DFT results

Q: What does GFN1-xTB (tight binding) give for TaW3SSe7 (Cm) (remark: doubtful: the cell's symmetry or starting geometry may have kept it from a lower structure)?
A: The average DOS within approximately ±0.4 eV of the Fermi level is 0.349 states/eV per atom.

Task: estimate the r²SCAN+SOC result for Sc6In2N (Fm-3m).
Answer: theoretical band gap 0.00 eV

Q: What does HSE06 give for Pt on the Ca site in CaTi2O4 (Cmcm, no. 63) (1 in every 6 substituted)?
A: The average DOS within approximately ±0.4 eV of the Fermi level is 0.174 states/eV per atom.

Task: estimate the DD-r²SCANH result for KMgAgS2 (P2/c).
Answer: theoretical widest band gap in the vicinity of the Fermi level 4.354 eV and theoretical HOMO-LUMO energy gap ΔE_HL 4.354 eV

Task: estimate the LDA result for a sheet of BiSBr (P21/m) (5 layers).
Answer: theoretical minimum direct band gap 1.624 eV
In experiments on BiSBr (Pnma), the smallest direct gap is 1.97 eV (nanostructure, diffuse reflectance).

Q: What does GW (G₀W₀@r²SCAN) give for copper niobate (CuNb2O6) (P-1, no. 2) (remark: not the ground state)?
A: The theoretical band gap is 3.27 eV.
Measurements on CuNb2O6 (phase not stated) find a band gap of 1.9 eV (powder, p-type, solution combustion synthesis, calcined at 600 C).

Task: estimate the optB88-vdW result for Pb substituting for Si in Ba2Pt5Si (I4mm) (1 in 4) (remark: doubtful: it includes the strain energy of another functional's geometry).
Answer: substitution energy 1.82 eV

Task: estimate the HSE03 result for the (11-20) surface of Ti2SnN (P63/mmc) (4.7 Å film).
Answer: theoretical band gap 0.00 eV

Q: What does r2SCAN give for vanadium on the Mo site in IrMoO5 (Amm2, no. 38) (1 in every 4 substituted) (remark: doubtful: the average over energy may be far from the value at the Fermi level itself, and can even change the other way)?
A: The average DOS within approximately ±0.4 eV of the Fermi level is 0.257 states/eV per atom.

Task: estimate the TM result for Sc4CuAu3Ga4 (Pm, no. 6) (remark: doubtful: it includes the strain energy of another functional's geometry).
Answer: ΔH_f -0.68 eV/atom

Q: What does PBEsol give for Ca2Pd3Pt3Al4 (Cmmm, no. 65)?
A: The Θ_D (elastic) is 357.4 K.

Task: estimate the r2SCAN result for the (100) surface plane of Co5Pt4 (I4/mmm, no. 139) (7.8 Å thick film).
Answer: average DOS within approximately ±0.2 eV of the Fermi level 0.776 states/eV per atom, spin polarisation in the vicinity of the Fermi level -67.21 % and largest on-site spin moment 2.222 Bohr magnetons